α-INZr by r2SCANh -> calculated least direct gap 2.27 eV, density 5.11 g/cm³, energy above competing phases -145 meV/atom; vs measured: density = 5.31 g/cm³ (FeOCl type, X-ray density, X-ray powder diffraction)
Be2F3Li3O2 (P-3m1, No. 164) by HSE06 hybrid DFT -> calculated band gap 9.5 eV
Pt3ZnZr2 (R-3m, No. 166) by r2SCAN meta-GGA -> volume 17 Å³/atom
BaHgSe2 (Cmc2_1, No. 36) by r2SCAN+rVV10 -> volume 32 Å³/atom; vs measured: BaHgSe2 (Pmc21): volume = 30.76 Å³/atom (153 K, diffraction)